Computed values

## Ni3Ti-type Pd3Zr
r2SCAN results
lattice parameter a: 5.653 angstrom
length of lattice vector c: 9.293 angstrom
experiment: a = 5.61 Å (hP16)

## chalcopyrite cadmium germanium arsenide (I-42d)
r2SCAN+D3 results
atomic volume: 25 Å^3/atom

## BaGa2O8Si2 (C2/c)
RPBE results
atomic volume: 16 Å^3/atom
experiment: volume = 14.71 Å³/atom (diffraction)

## cubic gallium arsenide, structure from r2SCAN relaxation
r2SCAN with independent particles and HSE06's gap results
ion-clamped dielectric constant: 10.7
experiment: electronic permittivity = 10.9 (cubic)

## L12 FePd3
MACE-MPA-0 (a learned potential that was trained on PBE), at its own relaxed structure and not DFT's results
atomic volume: 15 Å^3/atom

## orthorhombic iron ditelluride
PBE+U results
Fe spin magnetic moment m_s: 3.40 Bohr magnetons

## Se4Sn2Sr (Fdd2)
optB86b-vdW results
remark: it relaxed far from the starting structure
atomic volume: 30 Å^3/atom
experiment: volume = 28.99 Å³/atom (293 K, diffraction)

## B2 iron monoaluminide
HSE06+D3 results
Fe spin magnetic moment m_s: 2.73 Bohr magnetons
experiment: ordered moment = 0 μB (for Fe)

## B19 PtTi
vdW-DF-cx results
ΔH_f: -0.9 eV atom⁻¹

## modified-fluorite ruthenium dioxide
RPBE results
stiffness matrix element C33: 434 GPa
stiffness matrix element C44: 151 GPa
stiffness matrix element C66: 151 GPa
experiment: C44 = 144 GPa (Brillouin scattering)

## beta-lithium aluminide (Fd-3m)
B3LYP results
lattice parameter a: 6.366 angstrom
experiment: a = 6.367 Å (NaTl type, 300 K)

## europium phosphate (P2_1/c)
PBEsol results
lattice parameter a: 6.340 angstrom
unit-cell parameter b: 6.896 angstrom
length of lattice vector c: 8.024 angstrom
unit cell parameter beta: 126.05 deg
experiment: b = 6.864 Å (powder X-ray diffraction, on the paper's own axes)

## scheelite-type zirconium germanate
B3LYP results
lattice parameter a: 4.900 angstrom
length of lattice vector c: 10.688 angstrom
experiment: a = 4.87, c = 10.57 Å (scheelite type)

## Cu2S4SnTl2 (Ibam)
r2SCAN+rVV10, corrected for spin-orbit coupling results
calculated E_g (direct): 0.70 eV

## chalcopyrite AgAlSe2 (I-42d)
PBE+D3 results
lattice parameter a: 5.958 angstrom
length of lattice vector c: 10.916 angstrom
experiment: a = 5.968 Å

## Pb3BiV3O12 (Cc)
HSE06 results
lattice parameter a: 10.887 angstrom
unit-cell parameter b: 15.404 angstrom
length of lattice vector c: 9.412 angstrom
unit cell parameter beta: 125.33 deg

## bcc lithium
optB88-vdW results
atomic volume: 20 Å^3/atom
experiment: volume = 21.61 Å³/atom (293 K, diffraction)

## Ni2VGa (Fm-3m)
revPBE+D3 results
Ni spin magnetic moment m_s: 0.00 Bohr magnetons
V spin magnetic moment m_s: 0.00 Bohr magnetons

## La3Si2 (P4/mbm)
HSE06 results
atomic volume: 28 Å^3/atom

## Y-124 (Cmmm)
PBE0 results
Cu spin magnetic moment m_s: 0.68 Bohr magnetons

## corundum-type Mg4Ta2O9 (P-3c1)
HSE06, corrected for spin-orbit coupling results
ΔH_f: -2.9 eV atom⁻¹

## neighborite (sodium magnesium fluoride)
r2SCAN0 results
calculated band gap: 10.9 eV

## Ag2Lu (I4/mmm)
r2SCAN results
atomic volume: 20 Å^3/atom

## L12 CrPt3
vdW-DF2 results
atomic volume: 17 Å^3/atom
experiment: volume = 14.52 Å³/atom (diffraction)

## orthorhombic terbium manganite
PBE0 results
highest Γ phonon frequency (with NAC): 733 1/cm

## potassium hexaboride (Pm-3m)
HSEsol results
lattice parameter a: 4.190 angstrom
experiment: a = 4.232 Å (CaB6 type, 300 K, X-ray diffraction)

## BiCu3S3 (P212121), on the r2SCAN structure
r2SCANh results
calculated E_g (direct): 1.74 eV
experiment: BiCu3S3 (P212121): smallest direct gap = 1.18 eV (film, 80 K, optical absorption onset)

## AlB2-type scandium diboride
PBE results
bulk modulus B: 192 GPa
experiment: bulk modulus = 196 GPa (powder, high-pressure X-ray diffraction)

## magnesite (MgCO3) (R-3c)
PBEsol results
calculated E_g (direct): 5.65 eV

## c-zirconium(IV) nitride (I-43d)
revPBE+D3 results
atomic volume: 11 Å^3/atom
experiment: volume = 10.94 Å³/atom (diffraction)

## wurtzite indium nitride
optB86b-vdW results
atomic volume: 16 Å^3/atom
experiment: volume = 15.39 Å³/atom (diffraction)

## Pt2B (P63/mmc)
PBE+D3 results
ΔH_f: -0.2 eV atom⁻¹